Computed values

Crystal & Symmetry & Case & Theory & Remark & Result & measured \\
\hline
Ni₃Fe & I4/mmm, #139 & (001)-plane biaxial strain: -1.2% & GGA-PBEsol & - & ε⊥ (normal to the (001) plane) 1.375 % & - \\
Al6P4AsSb & Cm & - & PBE0 & - & calculated band gap Eg 2.08 eV & - \\
ordered TaAs₀.₅P₀.₅ & Imm2, #44 & +3% shear, axes [010] and [100] & GGA-PBE & - & average nearest-neighbor distance ⟨dNN⟩ 2.542 Å; minimum first-shell distance around P 2.529 Å; maximum first-shell P–neighbour separation r_max 2.601 Å & - \\
Ga3Al2P5 & Imm2 & - & PBE+D3+SOC & doubtful & electron effective mass m* 0.35 m_0 & - \\
NaAuRe₂O₈ & I4̄, #82 & 1.5 GPa & BLYP & - & electron effective mass m* 0.77 m_0 & - \\
La₂VMnS₆ & Fm3̄m, #225 & - & GGA-PBEsol & not the ground state & calculated band gap Eg 0.00 eV & - \\
ZnSn₃O₄ & I4mm, #107 & - & SevenNet-l3i5+D3(BJ) (machine-learned potential) & doubtful: the cell is unstable against strain in DFT & bulk modulus K 34 GPa & - \\
A15 Mo₃Ge & - & - & MACE-MPA-0 (machine-learned potential) & - & cell volume per atom 15.3 A^3/atom & - \\
Sc₂Ge₂Se₅ & - & nanosheet, isotropic in-plane strain of -1% & HSE & - & calculated direct band gap 1.241 eV & - \\
ordered Cd₀.₈Hg₀.₂Te & I4̄, #82 & (001)-plane biaxial strain: +2% & GGA-PBEsol & - & cell volume per atom 34.6 A^3/atom & - \\
WS₂ & P6₃/mmc, #194 & 3 GPa & PBE+D3(BJ) & without LO-TO splitting & highest Γ-point phonon frequency 447 cm-1 & WS2 (P63/mmc): highest zone-centre phonon 438 cm⁻¹ (at 300 K, by infrared reflectance, on a pressed pellet) \\
Y₂TaNbO₈ & C2, #5 & - & MACE-MPA-0 (machine-learned potential) & - & Voigt–Reuss–Hill shear modulus 62.60 GPa; Hill-averaged Young's modulus 163.6 GPa; Poisson's ratio (Voigt–Reuss–Hill average) 0.307; longitudinal sound velocity vl (polycrystalline) 5.978 km/s; speed of sound (shear waves, polycrystal) 3.155 km/s; Debye temperature ΘD from the average sound velocity 449.4 K & - \\
Ag₂Hg & P6/mmm, #191 & - & GGA-PBE & without LO-TO splitting & highest Γ-point phonon frequency 136 cm-1 & - \\
KGaHg2 & F-43m & - & PET-MAD-S 1.6 (machine-learned potential) & - & heat of formation -0.01 eV/atom & - \\
TiVSi₂ & Immm, #71 & - & GGA-PBEsol & - & mean density of states in a window of roughly ±0.2 eV centred on EF 0.636 states/eV per atom; mean Fermi speed 4.106 10⁵ m/s & - \\
MnMoCS & P6̄m2, #187 & - & GGA-PBE & - & cell volume per atom 11.9 A^3/atom & - \\
ordered Cs₀.₅K₀.₅Br & P3̄m1, #164 & (0001)-plane biaxial strain: +0.75% & HSE06+D3(BJ) & - & calculated band gap Eg 5.55 eV & - \\
NbCl₄ & C2/m, #12 & 2 GPa & r²SCAN & - & calculated band gap Eg 1.17 eV & - \\
fluorite-type CoSi₂ & Fm3̄m, #225 & (001)-plane biaxial strain: +1.5% & LDA (VWN) & - & mean density of states in a window of roughly ±0.2 eV centred on EF 0.357 states/eV per atom; mean Fermi speed 7.224 10⁵ m/s & - \\
LaAl2Zn2 & P-3m1 & - & PBE+D3(BJ) & - & heat of formation -0.07 eV/atom & - \\
rock-salt ZnO & Fm-3m & -2% biaxial strain in the (110) plane & SevenNet-l3i5 (machine-learned potential) & - & cell volume per atom 10.0 A^3/atom & unstrained ZnO (P63mc): volume 11.90 Å³/atom (293 K, diffraction) \\
B2 CoTi & - & - & GGA-PBEsol & - & total magnetic moment per atom 0.34 Bohr magnetons per atom & - \\
tetragonal NbRu & - & ε_[110] = -1.2%, uniaxial & PET-OMat-S (machine-learned potential) & - & cell volume per atom 16.1 A^3/atom & unstrained NbRu (P4/mmm): volume 15.21 Å³/atom (diffraction) \\
Ca3Zn4P4 & Immm & on the lattice of Ca3Zn4As4 & GGA-PBEsol & - & mean density of states in a window of roughly ±0.4 eV centred on EF 0.195 states/eV per atom & - \\